First-principles data

## Cd3SbI3 (space group Pm, monoclinic)
PET-OMat-S (machine-learned potential) results
volume: 44 Å³/atom

## MoO2 (space group Pa-3)
MACE-MPA-0 (machine-learned potential) results
volume: 11 Å³/atom
measured: MoO2 (P21/c): volume 10.83 Å³/atom (diffraction)

## InSb (space group P63/mmc), at 1 GPa
r2SCAN meta-GGA results
volume: 28 Å³/atom
measured: InSb (F-43m) at ambient pressure: volume 33.98 Å³/atom (diffraction)

## SrMgCr2O8 (space group I-4m2)
r2SCAN meta-GGA results
volume: 13 Å³/atom

## MoCr3Al2C2 (space group P3m1, trigonal), (10-10) plane strained biaxially by +1%
PET-OMat-S (machine-learned potential) results
volume: 12 Å³/atom

## LiHg2GaTe4 (space group I-42m, tetragonal)
PET-OMat-S (machine-learned potential) results
volume: 34 Å³/atom

## Mo2Ag2CuAl3 (space group P4mm)
BEEF-vdW results
volume: 16 Å³/atom

## Ba7Ga3O2 (space group Cmmm, orthorhombic)
SevenNet-l3i5 (machine-learned potential) results
volume: 33 Å³/atom

## C8H2Cl4O4 (space group C2/m), at 4.5 GPa
r2SCAN+D3(BJ) results
volume: 12 Å³/atom

## Pb2SnSTe2 (space group I4/mmm, tetragonal)
HSE06 hybrid DFT results
volume: 32 Å³/atom

## Zr3N (space group P6322)
r2SCAN+rVV10 results
volume: 18 Å³/atom

## C6Cl2N2S4 (space group P21/c), at 2 GPa
r2SCAN+D3(BJ)-ATM results
volume: 15 Å³/atom
measured: C6Cl2N2S4 (P21/c) at ambient pressure: volume 16.90 Å³/atom (293 K, diffraction)

## 1T-vanadium disulfide (space group P-3m1, trigonal), at a pressure of 6 GPa
rev-vdW-DF2 results
volume: 15 Å³/atom

## ordered Cd2SnS0.5Te2.5 (space group P3m1, trigonal)
DFT (PBEsol) results
volume: 27 Å³/atom

## β-Y2NCl3, under uniaxial strain of +2.4% in the [010] direction
PET-OMAD-S (machine-learned potential) results
volume: 22 Å³/atom
measured: unstrained Y2NCl3 (C2/m): volume 21.86 Å³/atom (diffraction)

## V7Ru (space group I4/mmm, tetragonal)
r2SCAN+rVV10 results
volume: 13 Å³/atom

## Li2CaMgI6 (space group R3)
HSE06 hybrid DFT results
volume: 34 Å³/atom

## AsS2 (space group C2, monoclinic)
rev-vdW-DF2 results
remark: doubtful: it relaxed to a cell whose proportions differ from the given one's by over 8%
volume: 22 Å³/atom

## ordered In4PbAs0.5P1.5 (space group Pm, monoclinic)
DFT-LDA results
volume: 24 Å³/atom

## TlAlPo2 (space group I4/mcm, tetragonal), (001) plane strained biaxially by +1.5%
DFT (PBEsol) results
volume: 32 Å³/atom

## Pd5Au2Cu (space group I4/mmm, tetragonal), under uniaxial strain of +0.75% in the [100] direction
SevenNet-0 (machine-learned potential) results
volume: 16 Å³/atom

## Mg2SnGeP4 (space group I-4)
HSE06 hybrid DFT results
volume: 23 Å³/atom

## VW3 (space group Immm), -1.6% biaxial strain in the (010) plane
r2SCAN meta-GGA results
volume: 15 Å³/atom

## ScS2 (space group C2/m)
MACE-MPA-0 (machine-learned potential) results
volume: 20 Å³/atom